Simulation summary

Q: What does rev-vdW-DF2 give for SnSSe in Pm?
A: The theoretical smallest direct gap is 0.599 eV.

Task: estimate the TASK result for intermetallic Fr3RbAu4 in Pmmm.
Answer: theoretical smallest direct gap 2.572 eV

Q: What does LDA give for FeAl in Pm-3m (+2% uniaxial strain along [110])?
A: The density of states within about 0.2 eV of the Fermi level is 1.154 states/eV per atom, the mean Fermi velocity is 3.058 10⁵ m/s, the spin polarisation near the Fermi level is -66.38 % and the largest spin moment on one atom is 0.666 μB.
As measured, unstrained FeAl (Pm-3m) has an ordered moment of 0 μB (for Fe).

Task: estimate the HSE result for Zr4Ta4SiGe3 in Pm.
Answer: theoretical band gap 0.00 eV

Q: What does r²SCAN give for BaSrCa4P2As2 in I4mm?
A: The formation energy is -1.19 eV/atom.

Q: What does GGA-PBEsol give for intermetallic MnFe4Pt3Pd4 in Pmmm (remark: not the ground state; doubtful: it relaxed to a cell whose proportions differ from the given one's by over 8%)?
A: The magnetic moment is 1.49 μB/atom.

Q: What does GGA-PBEsol give for cesium potassium lithium antimonide (CsKLiSb) in P21/m?
A: The volume is 37.6 Å³/atom.

Task: estimate the GGA-PBEsol result for intermetallic V2Fe3Sn3 in Pmmm.
Answer: formation energy 0.15 eV/atom

Q: What does r²SCAN give for Ag4SiGeS6 in Cm (at 8 GPa)?
A: The electron effective mass is 0.48 m_e.

Task: estimate the HSE06+D3 result for SnF4 (tin tetrafluoride) in C2/c.
Answer: electron effective mass 0.45 m_e

Task: estimate the r²SCAN result for Ga5Al3N4As4 in R3m.
Answer: volume 16.5 Å³/atom

Task: estimate the MACE-MPA-0 (machine-learned potential) result for intermetallic Co8Pt in I4/mmm.
Answer: shear modulus (Hill average) 110.7 GPa, Young's modulus (Hill average) 282.4 GPa, elastic constant C11 378.6 GPa, elastic constant C12 93.93 GPa, elastic constant C13 157.7 GPa and elastic constant C33 306.6 GPa

Task: estimate the PET-OMat-S (machine-learned potential) result for Zn4MnSe4Te in I-4 (remark: without LO-TO splitting).
Answer: highest zone-center phonon 210 cm-1

Task: estimate the HSE result for titanium niobium molybdenum sulfide (Ti2NbMoS8) in Pmm2.
Answer: density of states within about 0.4 eV of the Fermi level 0.166 states/eV per atom

Task: estimate the GGA-PBEsol result for intermetallic ScZnAlSn in Pmmm.
Answer: lowest optical phonon at the zone centre (negative if imaginary) 98.96 cm⁻¹

Q: What does GGA-PBEsol give for hafnium titanium chromium nitride (HfTi2Cr2N5) in R3m (ordered R3m structure with 10% unlike-atom pairs) (remark: not the ground state)?
A: The magnetic moment is 0.42 μB/atom.

Q: What does HSE give for intermetallic Cu5Al3 in P3m1?
A: The volume is 13.4 Å³/atom.

Q: What does PET-OMat-S (machine-learned potential) give for Ga2NSb in P3m1 (at p = 10 GPa) (remark: without LO-TO splitting)?
A: The highest zone-center phonon is 588 cm-1.

Q: What does AM05 give for Ga2Te5 (digallium pentatelluride) in I4/m ([001], [100] shear strain component = +3.38%)?
A: The energy relative to the unstrained cell is 1.904 meV/atom and the shear stress is 0.587 GPa.

Q: What does HSEsol+SOC give for intermetallic Ti2Au2AlGa in P-4m2 (remark: without LO-TO splitting)?
A: The highest zone-center phonon is 335 cm-1.

Q: What does GGA-PBEsol give for strontium yttrium vanadium oxide (Sr2YVO6) in P21/c (at p = 8 GPa) (remark: doubtful)?
A: The electron effective mass is 0.92 m_e.

Task: estimate the PET-MAD-S 1.6 (machine-learned potential) result for Cu2ZnGeSTe3 in Aem2.
Answer: shear modulus (Hill average) 23.57 GPa, Young's modulus (Hill average) 61.97 GPa, highest zone-centre vibration of the computed cell 304.6 cm⁻¹, energy relative to the Cm order 25.28 meV/atom, Poisson's ratio (Hill average) 0.315 and longitudinal speed of sound in a polycrystal 3.927 km/s

Task: estimate the rev-vdW-DF2 result for AgReO4 (silver(I) perrhenate) in I41cd (remark: doubtful: it includes the strain energy of another functional's geometry).
Answer: formation energy -1.28 eV/atom
In experiments on AgReO4 (I41/a), the formation enthalpy is -1.27 eV/atom (298 K).

Task: estimate the GGA-PBEsol result for NpSn3 in Pm-3m.
Answer: density of states within about 0.4 eV of the Fermi level 1.659 states/eV per atom, highest zone-centre vibration of the computed cell 154.2 cm⁻¹ and largest spin moment on one atom 3.752 μB
Measurements on it find an ordered moment of 0.28 μB (for Np).